Formula & Space group & System & Theory & Mean atomic volume [Å³ per atom] & observed \\
\hline
rhombohedral AgBr3 & R-3m, #166 & - & DFT-HSE06 & 32.7 & - \\
tetragonal ordered GaAs0.875Sb0.125 & I-42m, #121 & - & PET-OMat-S (machine-learned potential) & 24.6 & - \\
beta-Sn & I41/amd & - & GFN1-xTB (tight binding) & 22.3 & volume = 27.06 Å³/atom (298 K, diffraction) \\
monoclinic Sc2MnC2 & C2/m, #12 & - & DFT-PBEsol & 12.8 & - \\
Mn5Fe2Ni7 & P4/mmm & - & MEAM (force field) & 11.7 & - \\
BaLaFeAsO6 & Cm & - & DFT-r2SCAN & 12.3 & - \\
tetragonal Be2CuGaTe4 & I-42m, #121 & - & DFT-HSE06 & 24.8 & - \\
tetragonal TiMoPt4Ag2 & P-4m2, #115 & - & SevenNet-0 (machine-learned potential) & 16.0 & - \\
orthorhombic ordered Ti0.75Hf0.25C & Cmmm, #65 & (001)-plane biaxial strain: -2% & GFN1-xTB (tight binding) & 10.1 & - \\
bcc Pb & - & +1% axial strain in the [001] direction & DFT-r2SCAN & 30.9 & unstrained Pb (Fm-3m): volume = 30.33 Å³/atom (diffraction) \\
tetragonal Zr5Ru4Co & P4/mmm, #123 & at 6 gigapascals & PET-MAD-S 1.6 (machine-learned potential) & 16.5 & - \\
tetragonal Ca5Cd4Sn & P4/mmm, #123 & - & DFT-r2SCAN & 27.8 & - \\
cubic HBr & Fm-3m, #225 & at 1.5 gigapascals & rev-vdW-DF2 & 13.8 & HBr (Cmc21) at ambient pressure: volume = 23.36 Å³/atom (diffraction) \\
C8H7BrO2 & P-1 & -2% biaxial strain in the (001) plane & PET-OMAD-S+D3(BJ) (machine-learned potential) & 9.9 & unstrained C8H7BrO2 (P-1): volume = 10.70 Å³/atom (173 K, diffraction) \\
orthorhombic Y4BiTe3 & Cmmm, #65 & - & DFT-PBEsol & 28.7 & - \\
tetragonal Ag4Al3 & I4mm, #107 & - & DFT-r2SCAN & 16.6 & - \\